First-principles data

Calculations on Pt2COCl4 (space group P-1) (anion: Cl) with r2SCAN+D4 yield a hydrolysis energy (forming HCl) of -0.26 eV per H₂O. With r2SCAN, we obtain for the lead platinum oxide PbPt2O4 (space group P-1) a ρ of 11.75 g cm⁻³, a decomposition energy (negative if stable) of -60 meV/atom, an E_coh per atom of 4.51 eV atom⁻¹ and a total density of states (TDOS) at E_F of 0.35 per eV per atom. With r2SCAN, we obtain for ScHTe (space group P-6m2) a net magnetization of 0.00 μ_B/atom. Calculations on Mo3Be8Al intermetallic (space group R3m) with r2SCAN yield a ρ of 5.19 g cm⁻³, a decomposition energy (negative if stable) of 47 meV/atom, an E_coh per atom of 4.47 eV atom⁻¹ and a total density of states (TDOS) at E_F of 0.42 per eV per atom. With r2SCAN, we obtain for Cs2LiScCl6 (space group Fm-3m) a cell volume per atom of 27.2 Å³/atom. In the lab, Cs2LiScCl6 (R-3m) shows a volume of 27.66 Å³/atom (diffraction). Calculations on Si2P2S (space group Cc) with HSEsol yield a ΔE_f of -0.31 eV atom⁻¹. Calculations on the hafnium tin oxide Hf7Sn3O20 (space group Pc) with r2SCANh yield a ΔE_f of -3.21 eV atom⁻¹. With r2SCAN, we obtain for TlInO2F2 (space group F222) a cell volume per atom of 13.4 Å³/atom. Calculations on the lithium calcium vanadium oxide LiCaVO4 (space group P1) with r2SCAN yield a cell volume per atom of 12.3 Å³/atom. With r2SCAN, we obtain for calcium monoaluminate (CaAl2O4) (space group P21/m) a net magnetization of 0.00 μ_B/atom. Calculations on Li2CoSnO4 (space group P2/m) with PBEsol+DMFT at 600 K, paramagnetic yield a maximum root-mean-square z component of the instantaneous local moment in DMFT of 2.90 μB, a DMFT long-time local moment along one axis in the paramagnetic state, maximum over sites of 2.9 μB and an E_g (DMFT, paramagnetic) of 2.7 eV. Calculations on Rb2CuAuSe2 (space group P2/m) with r2SCAN yield a net magnetization of 0.00 μ_B/atom. Calculations on filled skutterudite CeFe4P12 (space group Im-3) (compare: mixture) with PBEsol yield a PBEsol equilibrium volume of 13.44 Å³/atom and a formation energy calculated with the PBEsol functional of -0.792 eV atom⁻¹. Calculations on KTi3Cl6 (space group R-3) with HSE06 yield a computed smallest direct band-gap energy E_g,dir of 0.61 eV. Calculations on the barium bismuth actinium oxide Ba2BiAcO6 (space group Fm-3m) with PET-MAD, harmonic (on a structure that the potential relaxed and DFT didn't) yield a lowest zone-center optical phonon frequency (MLIP, imaginary shown as negative) of -167 1/cm, a ML-potential frequency of the top Gamma-point phonon excluding the LO shift of 635 1/cm, a phonon ω_min over cell-doubling q (ML potential, < 0 if imaginary) of -154 1/cm, a largest imaginary phonon frequency from a machine-learning potential (given as negative, 0 if none) of -167 1/cm, a maximum phonon frequency (machine-learning potential) of 649 1/cm and an octahedral tilt mode frequency (machine-learned potential, negative if imaginary) of -167 1/cm. With r2SCAN+rVV10, we obtain for the silver scandium aluminum selenide Ag2ScAlSe4 (space group I-4) a cell volume per atom of 25.8 Å³/atom.